Calculated properties

| crystal | symmetry | system | functional | remark | result | measured |
|---|---|---|---|---|---|---|
| triclinic Ba3Ca5Cd2 | P1 | - | optB88-vdW | - | density of states within about 0.4 eV of the Fermi level 1.200 states/eV per atom | - |
| rhombohedral H4PbNCl3 | R3 | 12 GPa | HSE06 | - | theoretical smallest direct gap 4.509 eV | - |
| monoclinic AgAsO3 | C2/m | - | HSE06 | doubtful | hole mass (harmonic mean over directions) 1.071 m_e | - |
| monoclinic As4Se3Te3 | Cm | biaxially strained by -3% in the (100) plane, cell otherwise fixed | M08-SO | - | theoretical smallest direct gap 2.393 eV | - |
| monoclinic CaGeTe2 | Pm | - | MACE-MPA-0 (machine-learned potential) | - | energy of formation -0.9 eV per atom | - |
| trigonal SrVAsO6 | P312 | - | PET-OMat-S (machine-learned potential) | - | bulk modulus 106 GPa | - |
| tetragonal NaLiSe | P4/nmm | - | DD-r2SCANH | - | theoretical band gap 4.4 eV | - |
| cubic perovskite CsCaBr3 | Pm-3m | uniaxial strain ∥ [001]: -0.5% | r2SCAN+D3(BJ) | - | energy relative to the unstrained cell 0.170 meV/atom; uniaxial stress, positive in tension -0.258 GPa | - |
| tetragonal LaPtAu2 | I4/mmm | - | PET-OMat-S (machine-learned potential) | - | elastic constant C11 106.1 GPa; elastic constant C12 102.2 GPa; elastic constant C13 84.26 GPa; elastic constant C33 121.8 GPa; elastic constant C44 15.63 GPa | - |
| tetragonal HfZrAu2 | P4mm | - | vdW-DF3-opt2 | - | energy of formation -0.6 eV per atom | - |
| SrNiSn3 | Fmm2 | - | r2SCAN | - | volume 25 Å³ per atom | SrNiSn3 (I4mm): volume 24.44 Å³/atom (diffraction) |
| tetragonal AuTaF6 | P42/mcm | - | vdW-DF | doubtful | hole mass (harmonic mean over directions) 2.352 m_e | - |
| tetragonal EuNi2Si2 | I4/mmm | - | PBEsol | - | lattice constant a 3.968 Å; lattice constant c 9.603 Å; density 7.148 g/cm³; mean distance to the nearest neighbour 2.449 Å | - |
| BiTeS | C2/m | - | PBEsol | - | energy of formation -0.2 eV per atom | - |
| tetragonal NiLiZn5 | P4/mmm | - | r2SCAN | - | density of states within about 0.2 eV of the Fermi level 0.351 states/eV per atom | - |
| monoclinic HfTiS2Se2 | C2/m | - | rVV10 | - | density of states within about 0.2 eV of the Fermi level 0.124 states/eV per atom; shear modulus (Hill average) 24.84 GPa; Young's modulus (Hill average) 61.32 GPa; Poisson's ratio (Hill average) 0.234 | - |
| tetragonal V2MoWO10 | P-4 | - | PBEsol | not the ground state | largest spin moment on one atom 0.990 μB | - |
| cubic HfFeIrTl | F-43m | - | PBEsol+DMFT | - | largest lasting moment of a d shell in the paramagnet 0.753 μB; largest instantaneous moment of a d shell 1.892 μB; mass enhancement of the quasiparticles 2.101 | - |
| hexagonal BaRh3Sn2 | P6/mmm | - | PBEsol | - | volume 21 Å³ per atom | - |
| SrCa | R-3m | - | HSE03 | - | density of states within about 0.2 eV of the Fermi level 1.249 states/eV per atom; mean Fermi velocity 3.828 10⁵ m/s | - |
| orthorhombic InAlPSb | Pmm2 | - | HSE12s | - | theoretical smallest direct gap 0.931 eV | - |
| tetragonal HfTi2Ga | P4/mmm | - | PBEsol | - | bulk modulus 122 GPa | - |
| monoclinic Ta2O5 | C2/m | - | MACE-MPA-0 (machine-learned potential) | doubtful: it relaxed to a cell whose proportions differ from the given one's by over 8% | energy of formation -2.9 eV per atom | Ta2O5 (phase not stated): formation enthalpy -486 kcal/mol (298 K) |
| monoclinic Ta2Nb2AsP3 | Cm | - | r2SCAN | - | density 9.144 g/cm³; mean distance to the nearest neighbour 2.542 Å; lattice constant a 11.98 Å; lattice constant b 3.349 Å; lattice constant c 6.749 Å; β of the conventional cell 106.4 ° | - |
| hexagonal CaAu2Al | P63/mmc | - | SOGGA | - | density of states within about 0.2 eV of the Fermi level 0.372 states/eV per atom | - |
| rhombohedral BaTiO3 | R3m | biaxial ε∥ = +1.6%, (11-20) plane | HSE06 | - | theoretical band gap 4.1 eV | unstrained BaTiO3 (perovskite, P4mm): band gap 3.3 eV (approximate) |
| CuGeAsTe | R3m | - | PBEsol | - | density of states within about 0.2 eV of the Fermi level 0.288 states/eV per atom; mean Fermi velocity 4.589 10⁵ m/s; shear modulus (Hill average) 18.92 GPa; Young's modulus (Hill average) 51.68 GPa; elastic constant C11 86.15 GPa; elastic constant C12 60.95 GPa | - |
| trigonal LiFeF6 | P312 | - | GAM | - | elastic constant C44 8.65 GPa; largest spin moment on one atom 2.609 μB; Poisson's ratio (Hill average) 0.302; longitudinal speed of sound in a polycrystal 3.793 km/s; transverse speed of sound in a polycrystal 2.019 km/s; elastic Debye temperature 294.6 K | - |
| monoclinic WTaAl6 | C2/m | - | PBEsol | - | density of states within about 0.2 eV of the Fermi level 0.407 states/eV per atom; shear modulus (Hill average) 94.85 GPa; Young's modulus (Hill average) 233.8 GPa; Poisson's ratio (Hill average) 0.232; longitudinal speed of sound in a polycrystal 6.156 km/s; transverse speed of sound in a polycrystal 3.635 km/s | - |
| orthorhombic Sc3TaO7 | C2221 | - | PBEsol | - | hole mass (harmonic mean over directions) 1.872 m_e | - |
| β-TaNO | - | - | HSE06 | - | theoretical smallest direct gap 3.379 eV | smallest direct gap 2.67 eV (powder, optical) |
| tetragonal Sc2Sb | P4/nmm | - | LDA | - | theoretical band gap 0.0 eV | - |